Calculated properties

Calculations on LaN₃O₆ (R3m, No. 160) (-3.6% biaxial strain in the (0001) plane) with GGA-PBEsol yield a lattice constant a of 9.945 Å, a lattice constant c of 4.405 Å, a density of 3.656 g/cm³, a mean distance to the nearest neighbour of 1.379 Å, a shortest distance from O to its first shell of neighbours of 1.255 Å and a longest distance from O to its first shell of neighbours of 1.257 Å.
Calculations on ZnSnN₂ (P4̄m2, No. 115) with GGA-PBE yield a lattice constant a of 3.416 Å, a lattice constant c of 4.769 Å, a density of 6.328 g/cm³ and a mean distance to the nearest neighbour of 2.076 Å.
Calculations on spinel NiCo₂S₄ with r²SCAN yield a lattice constant a of 9.295 Å, a density of 5.041 g/cm³ and a mean distance to the nearest neighbour of 2.182 Å. As measured, NiCo2S4 (Fd-3m) has a = 9.392 Å (powder).
With GGA-PBE, we obtain for Ag4AlVO6 (F222) a lattice constant a of 7.873 Å, a lattice constant b of 8.224 Å, a lattice constant c of 18.46 Å, a density of 6.729 g/cm³, a mean distance to the nearest neighbour of 1.987 Å and a shortest distance from V to its first shell of neighbours of 1.842 Å.
Calculations on Hf₂Au (I4/mmm, No. 139) (-0.75% biaxial strain in the (001) plane) with GGA-PBEsol yield a lattice constant a of 3.185 Å, a lattice constant c of 11.67 Å, a density of 15.54 g/cm³, a mean distance to the nearest neighbour of 2.941 Å, a shortest distance from Au to its first shell of neighbours of 2.941 Å and a longest distance from Au to its first shell of neighbours of 3.185 Å. In experiments on unstrained Hf2Au (I4/mmm), a = 3.231, c = 11.606 Å (diffraction).
With GGA-PBEsol, we obtain for ordered LiTa₀.₅Nb₀.₅O₃ (R3, No. 146) a lattice constant a of 5.138 Å, a lattice constant c of 13.79 Å, a density of 6.062 g/cm³, a mean distance to the nearest neighbour of 1.932 Å, a shortest distance from Ta to its first shell of neighbours of 1.908 Å and a longest distance from Ta to its first shell of neighbours of 2.080 Å.
Calculations on MnSe₂ (Pa3̄, No. 205) (spins ferromagnetic) with GGA-PBE yield a lattice constant a of 5.894 Å, a density of 6.905 g/cm³ and a mean distance to the nearest neighbour of 2.441 Å.
Calculations on ordered ZnS₀.₈Se₀.₂ (R3m, No. 160) (at 12 GPa) with GGA-PBEsol yield a lattice constant a of 3.670 Å, a lattice constant c of 45.22 Å, a density of 5.043 g/cm³, a mean distance to the nearest neighbour of 2.240 Å, a shortest distance from S to its first shell of neighbours of 2.221 Å and a longest distance from S to its first shell of neighbours of 2.240 Å.
Calculations on Co₄SnSb₁₂ (Im3̄, No. 204) with GGA-PBE yield a lattice constant a of 9.193 Å.
Calculations on Y₈Fe₅B₁₂ (Imm2, No. 44) with GGA-PBE yield a lattice constant a of 3.638 Å, a lattice constant b of 7.251 Å and a lattice constant c of 26.11 Å.
With GGA-PBE, we obtain for WO₃ (P4̄2₁m, No. 113) (+1% biaxial strain in the (001) plane) a lattice constant a of 7.723 Å, a lattice constant c of 3.869 Å, a density of 6.672 g/cm³, a mean distance to the nearest neighbour of 1.814 Å, a shortest distance from W to its first shell of neighbours of 1.810 Å and a longest distance from W to its first shell of neighbours of 2.077 Å. In experiments on unstrained WO3 (P21/c), the density is 7.3 g/cm³.
Calculations on GeSn₂C₃ (P3m1, No. 156) (at 2 GPa) with rev-vdW-DF2 yield a lattice constant a of 3.034 Å, a lattice constant c of 11.22 Å, a density of 6.424 g/cm³, a mean distance to the nearest neighbour of 1.978 Å, a shortest distance from C to its first shell of neighbours of 1.448 Å and a longest distance from C to its first shell of neighbours of 1.833 Å.